Computed values

| Crystal | Symmetry | Case | measured | Theory | Remark | Result |
|---|---|---|---|---|---|---|
| In4S3 | P42/m | - | - | DFT-r2SCAN | - | bulk elastic modulus 21 GPa |
| SrNd2B15H2 | I4/mmm | - | - | DFT-r2SCAN | 4f moments left out | net magnetization 0.00 μ_B/atom |
| hexagonal GaHfMo3O8 | P6_3mc | - | - | r2SCAN+U | - | shear elastic modulus 59 GPa; Young modulus 157 GPa |
| tetragonal CaHgTi2O6 | P4_2/nmc | - | - | G0W0 with the Wannier-Mott model (from r2SCAN) | with the binding by the Wannier-Mott model | calculated optical band gap (G0W0-BSE) 3.15 eV; lowest direct exciton energy (G0W0+BSE) 3.15 eV |
| marcasite lithium superoxide | - | - | - | DFT-r2SCAN | - | site magnetic moment (max.) 0.28 μ_B; magnetisation μ0M 0.00 T; min(E_non-FM) − EFM -21 meV per magnetic atom |
| ZrNbWO6(AsO4) | P42 | carriers: holes | - | HSE06 with spin-orbit coupling where it matters, at 300 K | - | valence-band DOS effective mass md* from HSE06 4.55 m₀ |
| Cs8Pt | I4/m | - | - | DFT-r2SCAN | - | difference in %R between polarizations (λ = 555 nm) 4 points |
| orthorhombic indium monobromide (InBr) | Cmcm | (101) slab | - | DFT-r2SCAN | - | surface energy γ 0.11 J/m² |
| monoclinic bismuth disulfide (BiS2) | C2/m | - | - | strained cells' levels (r2SCAN, without spin-orbit coupling) | - | CBM deformation potential E_def 2.9 eV |
| (10-12) hexagonal Rh3InBi2 surface | P6_3/mcm | - | - | r2SCAN+rVV10 | - | surface energy γ 1.18 J/m² |
| trigonal Mg6BeB2 | P31m | - | - | DFT-PBEsol | - | shear elastic modulus 37 GPa; Young modulus 90 GPa |
| rhombohedral Os3IrSi4 | R3 | - | - | DFT-r2SCAN | - | bulk elastic modulus 171 GPa |
| monoclinic HfTiO2S2 | P2_1 | - | - | r2SCAN+rVV10 | - | shear elastic modulus 63 GPa; Young modulus 168 GPa |
| Cs2LiVO4 | Cmc21 | - | - | a fit to the RPA's screening (on r2SCAN's bands) | - | screening parameter 1.31 Å⁻¹ |
| α-germanium(II) telluride | - | - | density 6.2 g/cm³ (rhombohedral, low-temperature, experimental density), cohesive energy 589 kJ/mol, or 3.05 eV per atom (heats of formation) | r2SCAN+rVV10 | - | mass density 6.11 g cm⁻³; decomposition energy ΔEd (compound minus competing phases) 24 meV per atom; cohesion energy 3.31 eV/atom |
| LiZn2SnO4 | I-42m | - | - | isotropic Eliashberg theory in PBEsol | - | isotropic Eliashberg Tc 9.7 K |
| HfOBr2 | Immm | - | - | vdW-DF-cx | - | E_form -2.06 eV/atom |
| anatase hafnium(IV) oxide | I4_1/amd | - | HfO2 (monoclinic, P21/c): smallest direct gap 5.61 eV (powder, 300 K, diffuse reflectance); HfO2 (phase not stated): density 10.108 g/cm³ (X-ray diffraction) | PBE0 | - | calculated Eg^dir 7.15 eV; mass density 8.29 g cm⁻³; decomposition energy ΔEd (compound minus competing phases) 11 meV per atom |
| orthorhombic CsRbCdSiSe4 | I222 | - | - | r2SCAN+rVV10 | - | r2SCAN Boltzmann-transport lattice thermal conductivity κl along the best-conducting direction at 300 K 1.37 W/m-K |
| tetragonal Zr4N3 | I4/mmm | - | - | DFT-r2SCAN | - | shear elastic modulus 86 GPa; Young modulus 228 GPa |
| hexagonal Zr4Mo3Re5 | P-6m2 | - | - | DFT-r2SCAN | - | E_form -0.30 eV/atom |
| rhombohedral CdInPS | R3m | temperature: 300 | - | Boltzmann equation in PET-MAD, on a structure that the potential relaxed and DFT didn't | - | average κL at 300 K (MLIP, BTE) 16.59 W/m-K; BTE-calculated κ_latt in the direction of easiest heat flow at 300 K (ML interatomic potential) 16.67 W/m-K; lattice thermal conductivity along the least conductive direction at 300 K (BTE, machine-learned potential) 16.45 W/m-K; κL anisotropy (max/min) at 300 K from the phonon BTE with an ML potential 1.01; direction-averaged LTC in the isotopically pure limit at 300 K (MLP-based phonon BTE) 17.11 W/m-K; MLIP-BTE average phonon linewidth normalized by frequency at 300 K 0.72 % |
| orthorhombic lithium aluminide (LiAl) | Pmma | - | LiAl (Fd-3m): formation enthalpy -48.6 kJ/mol (experimental value quoted from Barin's thermochemical tables) | DFT-r2SCAN | - | E_form -0.14 eV/atom |
| (001) orthorhombic Sr14Ge11N6 surface | Pmmn | - | - | r2SCAN+rVV10 | - | surface energy γ 0.79 J/m² |
| tetragonal LaPdO2 | P4/mmm | - | - | DFT-r2SCAN | - | mass density 8.03 g cm⁻³; decomposition energy ΔEd (compound minus competing phases) 344 meV per atom; cohesion energy 5.59 eV/atom; total density of states (TDOS) at EF 0.27 per eV per atom |
| LiMoN2 | P63/mmc | (10-11) surface | - | DFT-r2SCAN | - | surface energy γ 1.15 J/m² |
| monoclinic CaAlGeN3 | Cc | - | - | r2SCAN+rVV10 | - | net magnetization 0.00 μ_B/atom |
| monoclinic Ga4TiO8 | C2/m | - | - | DFT-HSE06 | - | calculated VBM–CBM gap 4.26 eV |
| CuPt-type InGaP2 | - | bands: hse06, direction: fastest, kelvin: 600, field: 100, length: 50 | - | ensemble Monte Carlo (on r2SCAN's valleys corrected by HSE06) | - | electron peak velocity v_peak at 600 K 1.35 10⁷ cm/s; electric field to reach 90% of the maximum electron drift velocity at 600 K 14 kV/cm; field Ep at the maximum of the 600 K electron velocity-field curve 20 kV/cm; drop in electron drift velocity from its peak to its value at twice the peak field at 600 K 24 %; electron drift velocity at 100 kV/cm and 600 K 0.77 10⁷ cm/s; average electron energy at 100 kV/cm and 600 K 0.652 eV |
| orthorhombic AgIn2AsS2 | Cmc2_1 | - | - | TASK | - | calculated offset of the lowest direct gap above the band gap from the TASK meta-GGA 0.00 eV |
| rhombohedral Y2Os3Cu | R-3m | - | - | DFT-r2SCAN | - | net magnetization 0.00 μ_B/atom |
| KInSb4 | Pnma | - | - | HSEsol | - | calculated VBM–CBM gap 0.70 eV |